We ran PET-OMat-S (machine-learned potential) on Cd₃AuCa (No. 107) and found that its E_f is -0.4 eV atom⁻¹.
When FeV₃ (No. 223) is calculated with PBEsol, the E_f is -0.2 eV atom⁻¹.
When Mg₆GeO₈ (No. 225) (biaxially strained by -1.5% in the (001) plane) is calculated with PET-OMAD-S (machine-learned potential), the strain energy Es is 4.173 meV/atom and the direction-averaged in-plane stress σip (positive for tension) is -4.644 GPa.
We ran SCAN on RbCl₂F (No. 123) (+0.5% [100] uniaxial strain) and found that its strain energy Es is 0.007 meV/atom and its axial stress under uniaxial loading (tensile positive) is 0.125 GPa.
When Al₄Se₃S (No. 8) is calculated with r2SCAN+D4, the average volume per atom is 24 Å3/atom.
We ran PBEsol on potassium nitrate (No. 160) (biaxially strained by +1% in the (101̄0) plane) and found that its average electron effective mass is 2.59 mₑ.
When AlTiSr₂O₆ (No. 225) is calculated with rMS-RPBEl, the average volume per atom is 12 Å3/atom.
We ran r2SCAN on Ta2W3Nb2 (R-3m) and found that its crystallographic density Dx is 15.41 g/cc, its nearest-neighbor distance averaged over all atoms is 2.786 Å, its a is 4.572 Å, its length of lattice vector c is 19.63 Å and its average of the 8 shortest interatomic distances from the Nb site is 2.804 Å.
When VTiC₂ (No. 160) is calculated with SevenNet-0 (machine-learned potential), the average volume per atom is 10 Å3/atom.
We ran EAM (force field) on Al₄Cu₂NiCoPt₂ (No. 8) and found that its modulus of rigidity (Hill average) is 38.13 GPa, its Young's modulus (Voigt–Reuss–Hill average) is 102.7 GPa, its highest phonon frequency at q = 0 for the cell used in the calculation is 327.1 cm^-1, its energy of mixing ΔE_mix (reference states: PtNiCuAl₂ and PtCoCuAl₂, both in space group P3m1) is -0.039 meV/atom, its Voigt-Reuss-Hill Poisson ratio ν_VRH is 0.346 and its vL (polycrystal) is 4.389 km s⁻¹.
When Ni₂PtFe (No. 123) is calculated with PBEsol (remark: without LO-TO splitting), the highest optical phonon frequency at Γ is 248 cm^-1.
When Al₂Ag₂La (No. 139) (biaxially strained by -1.5% in the (110) plane) is calculated with r2SCAN, the lowest zone-centre optic mode frequency (negative when imaginary) is 55.25 cm^-1.
When AgCu7 (Fm-3m) is calculated with WC, the density of states within about 0.2 eV of the Fermi energy is 0.318 states/eV per atom.
When RaPdI6 (R-3m) is calculated with PBEsol, the C33 is 44.35 GPa, the C44 is 18.77 GPa, the Voigt-Reuss-Hill Poisson ratio ν_VRH is 0.301, the vL (polycrystal) is 2.302 km s⁻¹, the S-wave velocity of the polycrystalline material is 1.229 km s⁻¹ and the θD from the mean sound velocity is 122.6 K.
We ran PBEsol on CdZn₂MgSTe₃ (No. 6) and found that its E_f is -0.6 eV atom⁻¹.
We ran r2SCAN on BeCaBaSb₂ (No. 36) and found that its lowest zone-centre optic mode frequency (negative when imaginary) is 54.26 cm^-1.
We ran LDA on B2 AlPd and found that its density of states within about 0.4 eV of the Fermi energy is 0.309 states/eV per atom.
We ran BEEF-vdW on In₂Cu (No. 225) (remark: without LO-TO splitting) and found that its highest optical phonon frequency at Γ is 134 cm^-1.
We ran PBEsol on Zn₂ZrY (No. 123) and found that its average volume per atom is 20 Å3/atom.
When HgAg₂Cl₃I (No. 1) is calculated with PET-OMat-S (machine-learned potential), the E_f is -0.6 eV atom⁻¹.
We ran PBEsol on cobalt(II) telluride (No. 194) (remark: doubtful) and found that its E_f is -0.1 eV atom⁻¹. In the lab, it shows a formation enthalpy of -37.6 kJ/mol (NiAs type, 298 K).
We ran PBEsol on NbTaZr (No. 107) and found that its E_f is 0.1 eV atom⁻¹.
When Ru₄MoTi₃ (No. 123) is calculated with r2SCAN+SOC (remark: doubtful: it includes the strain energy of another functional's geometry), the E_f is -0.6 eV atom⁻¹.
We ran PBEsol on GaInPAs (No. 156) (under biaxial strain of +1.6% in the (101̄0) plane, other dimensions fixed) and found that its strain energy Es is 5.576 meV/atom and its direction-averaged in-plane stress σip (positive for tension) is 2.313 GPa.
When CuPd₃ (No. 123) is calculated with PET-OMat-S (machine-learned potential), the highest phonon frequency at q = 0 for the cell used in the calculation is 222.2 cm^-1.
When Ca2CuInS4 (I-42m) is calculated with PBEsol (remark: doubtful), the average ε∞ is 6.303, the mean phonon thermal conductivity κph at a temperature of 300 K is 1.974 W/m·K, the κL (⊥ c, 300 K) is 2.546 W/m·K, the c-axis lattice thermal conductivity at 300 K is 0.829 W/m·K, the κl,avg (300 K, no isotope scattering) is 1.977 W/m·K and the long-wavelength index of refraction (isotropic average) is 2.510.
We ran r2SCAN on yttrium fluorosulfide (No. 62) (biaxially strained by -3% in the (001) plane) and found that its average volume per atom is 20 Å3/atom. Measurements on unstrained YSF (P63/mmc) find a volume of 19.75 Å³/atom (diffraction).
We ran PET-OMAD-S (machine-learned potential) on Al₂Ga₂In₃Sb₇ (No. 119) and found that its modulus of rigidity (Hill average) is 22.81 GPa, its Young's modulus (Voigt–Reuss–Hill average) is 58.54 GPa, its C11 is 79.83 GPa, its C12 is 19.17 GPa, its C13 is 35.46 GPa and its C33 is 65.25 GPa.
When SnLaCd (No. 194) is calculated with OFR2, the density of states within about 0.2 eV of the Fermi energy is 0.652 states/eV per atom.
We ran MACE-MPA-0 (machine-learned potential) on CdZnO₂ (No. 123) (+2.4% [001] uniaxial strain) and found that its average volume per atom is 12 Å3/atom.
We ran MS2 on molybdenum phosphide (No. 187) and found that its average volume per atom is 14 Å3/atom. Experimentally, it has a volume of 14.35 Å³/atom (diffraction).
We ran r2SCAN on PdTi (No. 129) and found that its resistivity ρ at 300 K is 25 μΩ-cm.